Calculated properties

compound  symmetry  system  theory  result  experiment
chalcopyrite MgGeP2  -  -  DFT (r2SCAN)  lattice parameter along the a axis 5.757 Å; unit-cell parameter c 10.62 Å; mass per unit volume 2.999 g/cc; mean distance to the closest neighbouring atom 2.383 Å; mean interatomic distance between phosphorus and its 4 nearest neighbouring atoms 2.434 Å  MgGeP2 (sphalerite, F-43m): density = 2.92 g/cm³ (298 K, X-ray)
LiBaInSb2  I-4m2  -  DFT (r2SCAN)  lattice parameter along the a axis 4.523 Å; unit-cell parameter c 14.82 Å; mass per unit volume 5.508 g/cc; mean distance to the closest neighbouring atom 3.059 Å  -
In2PbBr2I2  C2/m  (100) plane strained biaxially by +0.8%  DFT (r2SCAN)  lattice parameter along the a axis 16.02 Å; b 4.506 Å; unit-cell parameter c 8.287 Å; mass per unit volume 5.128 g/cc; mean distance to the closest neighbouring atom 3.179 Å; d_min(Pb–first shell) 3.061 Å  -
orthorhombic ZrMo2O8  -  -1% uniaxial deformation along [001]  DFT (r2SCAN)  lattice parameter along the a axis 5.924 Å; b 7.368 Å; unit-cell parameter c 9.102 Å; mass per unit volume 3.437 g/cc; mean distance to the closest neighbouring atom 1.781 Å; d_min(Mo–first shell) 1.693 Å  ZrMo2O8 (Pmn21): a = 5.88, b = 7.316, c = 9.139 Å (295 K, time-of-flight neutron powder diffraction, on the paper's own axes); unstrained ZrMo2O8 (monoclinic, C2/c): density = 4.771 g/cm³ (powder, X-ray density, X-ray diffraction)